First-principles data

| formula | space group | functional | volume per atom [A^3/atom] | measured |
|---|---|---|---|---|
| CdNb2O6 | Pbcn | r2SCAN | 12.5 | - |
| barium hexafluorosilicate | R$\bar{3}$m, #166 | r2SCAN+U | 13.1 | volume 13.08 Å³/atom (diffraction) |
| Ge2 In1 Li1 O6 | C2/c, #15 | r2SCAN | 12.1 | - |
| Ba3PbTa2O9 | P-3m1 | r2SCAN | 15.8 | - |
| N2 Se1 Zr2 | P6$_3$/mmc, #194 | HSE06 | 15.1 | - |
| B2 Hf3 Ir5 | P4/mbm, #127 | PBEsol | 14.2 | volume 14.25 Å³/atom (diffraction) |
| lanthanum heptatantalate | P$\bar{6}$c2, #188 | r2SCAN | 12.5 | - |
| Mg1 Pt5 Sc4 | P4/mmm, #123 | r2SCAN | 17.3 | - |
| Ca7 Ce8 H48 Re8 Tl1 | F$\bar{4}$3m, #216 | r2SCAN+U | 11.1 | - |
| lisiguangite (BiCuPtS$_3$) | - | r2SCAN | 20.2 | volume 20.32 Å³/atom (diffraction) |
| Al4 K1 Na3 Te6 | C2/m, #12 | r2SCAN+rVV10 | 30.8 | - |
| O1 Pb1 Y2 | P4/nmm, #129 | r2SCAN | 22.4 | - |
| Ga1 Ge1 K1 Se4 | Pnnm, #58 | r2SCAN+rVV10 | 29.0 | - |
| Bi3 O36 Ta12 W1 | P1, #1 | r2SCAN | 12.9 | - |
| B1 O4 V1 | I$\bar{4}$, #82 | HSE06 | 14.6 | - |
| Pt1 Te1 | P4$_2$/m, #84 | r2SCAN+rVV10 | 23.8 | Pt1 Te1 (P63/mmc): volume 19.93 Å³/atom (diffraction) |
| Al4 Fe1 Sc2 Si2 | I4/mmm, #139 | r2SCAN | 16.6 | - |
| Bi24SnGeO40 | P23 | HSEsol | 15.7 | - |
| D019 MoRh$_3$ | P6$_3$/mmc, #194 | r2SCAN | 14.0 | volume 14.02 Å³/atom (diffraction) |
| B4 Y1 Zr1 | Pmmm, #47 | r2SCAN | 11.2 | - |
| AgAlO2 | P63/mmc | r2SCAN | 11.0 | volume 11.09 Å³/atom (diffraction) |
| O6 Sn2 Ti1 | P4$_2$/mnm, #136 | r2SCAN+rVV10 | 11.5 | - |
| kusachiite (copper bismuth oxide) | - | r2SCAN+rVV10 | 14.7 | volume 14.96 Å³/atom (2 K, diffraction) |
| MnTaO4 | P-1 | r2SCANh | 10.9 | - |
| C3 Hf1 Nb2 | C2/m, #12 | r2SCAN | 11.6 | - |
| Ge2 K1 N3 | Cmc2$_1$, #36 | r2SCAN+rVV10 | 13.0 | - |
| Ga3 Gd1 Ge1 Ni1 | I4/mmm, #139 | r2SCAN | 17.2 | - |
| Na3AsSe3 | P213 | r2SCAN+rVV10 | 24.3 | - |
| In8 O28 Si7 Sn1 | Cm, #8 | r2SCANh | 12.2 | - |
| Ge3 Sc5 | P6$_3$/mcm, #193 | PBEsol | 19.6 | - |
| Ir2 Mg1 P2 | P3$_2$21, #154 | r2SCAN | 16.9 | - |
| Ga2 Ni1 Ru1 | P4/mmm, #123 | r2SCAN | 12.8 | - |